First-principles data

When SrMoO3 in C2/c is calculated with r²SCAN, the maximum local magnetic moment is 0.57 Bohr magnetons, the μ_0M_s is 0.00 T and the magnitude of the spin polarisation P at the Fermi energy is 0.00 %.

We ran HSE06 on CaCu2LaO4 in Pmma and found that its maximum local magnetic moment is 0.67 Bohr magnetons, its μ_0M_s is 0.00 T and its energy by which FM order is favored over the best competing order is -195 meV per magnetic atom.

When Ca2O6VW in P21/c is calculated with r2SCAN+U, the maximum local magnetic moment is 1.51 Bohr magnetons, the μ_0M_s is 0.00 T and the energy by which FM order is favored over the best competing order is -7 meV per magnetic atom.

When CrCuNi2O6 in P21/m is calculated with r2SCAN+U, the maximum local magnetic moment is 1.66 Bohr magnetons, the μ_0M_s is 0.06 T, the magnitude of the spin polarisation P at the Fermi energy is 99 % and the energy by which FM order is favored over the best competing order is -71 meV per magnetic atom.

When CaN2NaNi2 in P42/nnm is calculated with r²SCAN (remark: the magnetic order is undecided), the maximum local magnetic moment is 0.18 Bohr magnetons, the μ_0M_s is 0.00 T, the magnitude of the spin polarisation P at the Fermi energy is 0.00 % and the energy by which FM order is favored over the best competing order is -1 meV per magnetic atom.

We ran r2SCAN+rVV10 on Ag2InO6Sb in Pnnn (remark: the magnetic order is undecided) and found that its maximum local magnetic moment is 0.47 Bohr magnetons, its μ_0M_s is 0.10 T and its energy by which FM order is favored over the best competing order is 0.0 meV per magnetic atom.

We ran r2SCAN+U on CdO3V in Imma (remark: the magnetic order is undecided) and found that its maximum local magnetic moment is 0.73 Bohr magnetons, its μ_0M_s is 0.17 T and its energy by which FM order is favored over the best competing order is 0.6 meV per magnetic atom. In experiments on CdO3V (Pnma), the net moment is 0.2 μB/atom (roughly, at 2 K, by SQUID magnetometry, on a polycrystal).

When FeOs2Si in Fm-3m is calculated with r²SCAN, the maximum local magnetic moment is 3.19 Bohr magnetons, the μ_0M_s is 0.91 T, the magnitude of the spin polarisation P at the Fermi energy is 81 % and the energy by which FM order is favored over the best competing order is 18.6 meV per magnetic atom.

When InMo3N5 in P31m is calculated with r²SCAN, the maximum local magnetic moment is 0.75 Bohr magnetons, the μ_0M_s is 0.00 T, the magnitude of the spin polarisation P at the Fermi energy is 0.00 % and the energy by which FM order is favored over the best competing order is -55 meV per magnetic atom.

When Cs4MnW4Tc3O18F6 in P1 is calculated with r2SCAN+U (remark: the magnetic order is undecided), the maximum local magnetic moment is 4.21 Bohr magnetons, the μ_0M_s is 0.21 T and the magnitude of the spin polarisation P at the Fermi energy is 99 %.

We ran r2SCAN+U on Cd2Cu3O5 in Cmmm and found that its maximum local magnetic moment is 0.59 Bohr magnetons, its μ_0M_s is 0.00 T and its energy by which FM order is favored over the best competing order is -164.2 meV per magnetic atom.

We ran LAK on O4RuSb in I41md and found that its maximum local magnetic moment is 0.61 Bohr magnetons, its μ_0M_s is 0.00 T and its energy by which FM order is favored over the best competing order is -13 meV per magnetic atom.

We ran r²SCAN on AlFeGa in Cm and found that its maximum local magnetic moment is 1.98 Bohr magnetons, its μ_0M_s is 0.00 T, its magnitude of the spin polarisation P at the Fermi energy is 0.00 % and its energy by which FM order is favored over the best competing order is -6 meV per magnetic atom.

We ran r2SCAN+U on CoO in Pm-3n and found that its maximum local magnetic moment is 2.48 Bohr magnetons, its μ_0M_s is 0.00 T and its energy by which FM order is favored over the best competing order is -64 meV per magnetic atom. Experimentally, CoO (Fm-3m) has an ordered moment of 3.864 μB (for Co, 100 K, neutron powder diffraction).

When Cu2NiSnS4 in Fmm2 is calculated with r²SCAN, the maximum local magnetic moment is 1.22 Bohr magnetons, the μ_0M_s is 0.00 T, the magnitude of the spin polarisation P at the Fermi energy is 0.00 % and the energy by which FM order is favored over the best competing order is -32 meV per magnetic atom.

We ran r2SCAN+U on CoMnFe2V2O10 in Pmc21 and found that its maximum local magnetic moment is 3.94 Bohr magnetons, its μ_0M_s is 0.11 T and its energy by which FM order is favored over the best competing order is -81.2 meV per magnetic atom.

We ran r2SCAN+rVV10 on FeNbTe2 in P3m1 and found that its maximum local magnetic moment is 1.84 Bohr magnetons, its μ_0M_s is 0.00 T, its magnitude of the spin polarisation P at the Fermi energy is 0.00 % and its energy by which FM order is favored over the best competing order is -33 meV per magnetic atom.

When LiMo4N8V2 in Cmcm is calculated with PBEsol, the maximum local magnetic moment is 0.71 Bohr magnetons, the μ_0M_s is 0.00 T, the magnitude of the spin polarisation P at the Fermi energy is 0.00 % and the energy by which FM order is favored over the best competing order is -16 meV per magnetic atom.

We ran r2SCAN+rVV10 on TiMn3RuP4 in P21/m and found that its maximum local magnetic moment is 3.30 Bohr magnetons, its μ_0M_s is 0.00 T, its magnitude of the spin polarisation P at the Fermi energy is 0.00 % and its energy by which FM order is favored over the best competing order is -61 meV per magnetic atom.

When Cu8F60MnTa10 in I4/m is calculated with r2SCAN+U (remark: the magnetic order is undecided), the maximum local magnetic moment is 4.24 Bohr magnetons, the μ_0M_s is 0.03 T and the energy by which FM order is favored over the best competing order is 0.0 meV per magnetic atom.

We ran r2SCAN+U on CaO10P2V2 in Fdd2 (remark: the magnetic order is undecided) and found that its maximum local magnetic moment is 0.75 Bohr magnetons, its μ_0M_s is 0.14 T and its energy by which FM order is favored over the best competing order is 0.0 meV per magnetic atom. When it is measured, the ordered moment is 0.9 μB (powder, for V, 1.8 K, saturation magnetization per V).

When BaH6MnRu in P63mc is calculated with r²SCAN, the maximum local magnetic moment is 3.75 Bohr magnetons, the μ_0M_s is 0.00 T and the energy by which FM order is favored over the best competing order is -8 meV per magnetic atom.

When Ni3NbO6 in P-1 is calculated with r2SCAN+U, the maximum local magnetic moment is 1.66 Bohr magnetons, the μ_0M_s is 0.00 T and the energy by which FM order is favored over the best competing order is -52 meV per magnetic atom.

When Ba4CoS5 in Pca21 is calculated with r²SCAN, the maximum local magnetic moment is 2.23 Bohr magnetons, the μ_0M_s is 0.00 T and the energy by which FM order is favored over the best competing order is -147 meV per magnetic atom.